First-principles data

| compound | symmetry | system | functional | remark | result | measured |
|---|---|---|---|---|---|---|
| monoclinic Ge$_3$NbSi$_3$Ta$_2$ | C2, No. 5 | (001) slab, d$_{slab}$ = 13.4 Å | DFT-PBE | - | work function Φ 4.3 eV | - |
| InGaS2 | R3m | sheet, 1 layer | DFT (LDA) | doubtful | ionization potential 6.4 eV | - |
| cubic Y-Cu compound YCu | Pm-3m, No. 221 | $\mathrm{Va_{Y}}^{0}$ center, Y-rich limit, 32-atom supercell | DFT-PBEsol | - | defect formation enthalpy ΔH$_f$ 2.4 eV | - |
| cubic diamond (C) | - | (111) slab, film thickness: 8.2 Å, termination: H | DFT-r2SCAN | - | calculated direct band gap 3.259 eV | bulk C (Fd-3m): smallest direct gap 7.3 eV (ultraviolet reflectance with Kramers-Kronig analysis) |
| trigonal Bi$_2$GeSb$_2$Te$_7$ | P-3m1, No. 164 | $\mathrm{Sb_{Bi}}^{0}$ center, 36 atoms per supercell, pure elements as reference | DFT-PBEsol | doubtful: it includes the strain energy of another functional's geometry | defect formation enthalpy ΔH$_f$ 0.3 eV | - |
| GeC | P-6m2 | - | HSE06@PBE | - | calculated direct band gap 2.247 eV | - |
| 3R-MoS2 | R3m | sheet, 2 layers | optB88-vdW | - | cleavage energy E$_{cl}$ 0.5 J/m2 | - |
| Ge2TeSe | - | sheet | DFT (LDA) | - | E$_{form}$ 0.0 eV atom⁻¹ | - |
| cubic Cd$_4$O$_3$S | Pm-3m, No. 221 | - | DFT-PBEsol | - | E$_{form}$ -0.8 eV atom⁻¹ | - |
| MnP-type PdSi | Pnma | (100) surface, 5.5 Å film | DFT-PBEsol | - | work function Φ 5.0 eV | - |
| rhombohedral LaYAl$_2$O$_6$ (lanthanum yttrium aluminum oxide) | R32, No. 155 | $\mathrm{Va_{Al}}^{0}$ center, periodic cell with 40 atoms | DFT-PBEsol | - | mean radial displacement of the defect's first coordination shell (positive outward) 0.119 Å; largest displacement of a host atom 0.566 Å | - |
| monoclinic InGaAl4N6 | Cm | point defect In_Al (q = 0) (site 2 of 4), 36-atom supercell | HSE06@PBE | - | calculated max. energy gap near E$_F$ 3.589 eV; calculated energy gap between occupied and unoccupied states 3.589 eV | - |
| monoclinic TaNbV$_2$O$_{10}$ (tantalum niobium vanadium oxide) | Pm, No. 6 | - | DFT-PBEsol | doubtful: it relaxed to a cell whose proportions differ from the given one's by over 8% | energy of mixing ΔE$_{mix}$ (reference states: TaVO$_5$ and NbVO$_5$, both in space group P2/m) 0.124 meV atom⁻¹ | - |
| rhombohedral TaNbC$_2$ (tantalum niobium carbide) | R-3m, No. 166 | $\mathrm{N_{i}}^{0}$ center, 32 atoms per supercell, pure elements as reference | DFT-PBE | - | defect formation enthalpy ΔH$_f$ 3.9 eV | - |
| In4Ga3AlN8 | P-4 | neutral N vacancy (next to 1 Ga and 3 In), 32-atom cell | DFT-PBE | - | mean radial displacement of the defect's first coordination shell (positive outward) -0.027 Å; largest displacement of a host atom 0.217 Å | - |
| cubic WO$_3$ (tungsten oxide) | Im-3, No. 204 | $\mathrm{Nb_{W}}$ center, 1 out of 8 | DFT-PBE | - | substitution energy E$_{sub}$ -0.1 eV | - |